MgZn2HgTe4 [Pm] by HISS => calculated direct band gap 1.748 eV
BiSbSe2Te [P21/m, No. 11] by sX-LDA => calculated direct band gap 0.676 eV, m_h* (harmonic average over directions) 0.265 m_0; vs observed: BiSbSe2Te (alloy, R-3m): band gap = 0.26 eV (5 K, onset of infrared transmittance)
Rb4AlGa3Si2Ge2 [Imm2, No. 44], +2.4% uniaxial strain along [001] by r²SCAN50 (remark: doubtful: the k-mesh, or the interpolation on it, may be too coarse) => calculated direct band gap 2.349 eV
CaGeF6 [R-3, No. 148] by HSEsol+SOC => calculated direct band gap 9.015 eV, G_H 15.99 GPa, polycrystalline Young's modulus (Hill) 30.83 GPa, elastic stiffness constant C11 29.54 GPa, elastic stiffness constant C12 -13.90 GPa, elastic stiffness constant C13 7.93 GPa
SrCaZnAs2 [Cmc21, No. 36], -0.8% biaxial strain in the (100) plane by HSE06 => calculated direct band gap 1.432 eV, E_strain 0.886 meV atom⁻¹, direction-averaged in-plane stress σ_ip (positive for tension) -0.710 GPa
SnPS3 [R-3], -2% uniaxial strain along [11-20] by GW (G0W0 from PBE) => calculated direct band gap 2.527 eV
GaAl2Sb3 [P3m1], at 4 GPa by evGW0@r²SCAN => calculated direct band gap 1.706 eV
NaGeCl3 [R3c, No. 161], +1.5% biaxial strain in the (0001) plane by GAM => calculated direct band gap 3.849 eV
gallium arsenide [P42/mnm, No. 136], +3.6% biaxial strain in the (001) plane by r²SCAN0 => calculated direct band gap 1.643 eV; vs observed: unstrained GaAs (F-43m): band gap = 1.42 eV (296 K, photoluminescence peak)
AlSI [C2/m, No. 12] by HSE06+D3(BJ) => calculated direct band gap 2.662 eV
indium sulfide [C2/m, No. 12] by HSE06 => calculated direct band gap 1.916 eV; vs observed: In2S3 (β, I41/amd): smallest direct gap = 2.03 eV (300 K, optical)
CuGaCl4 [I-4, No. 82] by DD-r²SCANH => calculated direct band gap 5.604 eV
Rb2NbSeCl5 [I4mm], at 2 GPa by HSEsol => calculated direct band gap 2.364 eV
In2GaN3 [I-4m2, No. 119] by HSEsol => calculated direct band gap 0.970 eV
Sr2CaSe3 [P-3m1] by M05 => calculated direct band gap 4.900 eV
InAl5P4As2 [P3m1, No. 156] by HSE12s => calculated direct band gap 2.087 eV
Al3NP2 [Imm2] by AM05 => calculated direct band gap 0.243 eV
lead selenide [I4/mmm, No. 139], at 2 GPa by HSEsol => calculated direct band gap 1.384 eV; vs observed: PbSe (rocksalt, Fm-3m) at ambient pressure: smallest direct gap = 0.29 eV (300 K, direct)
InAl3As2Sb2 [R3m], at 6 GPa by r2SCAN => calculated direct band gap 1.159 eV
Li2InGaSe4 [I-4], on the lattice of Li2InGaS4 by HSE06 => calculated direct band gap 3.255 eV
InGaAl6N8 [P3m1, No. 156] by WC => calculated direct band gap 1.168 eV
BaBi2Te4 [R-3m, No. 166] by DD-RSH-CAM => calculated direct band gap 1.001 eV
Mg2ZrO4 [Pbam, No. 55] by HSE06 => calculated direct band gap 5.494 eV
BaSrCa2O2Se2 [P3m1, No. 156] by r²SCAN+D3(BJ) => calculated direct band gap 3.231 eV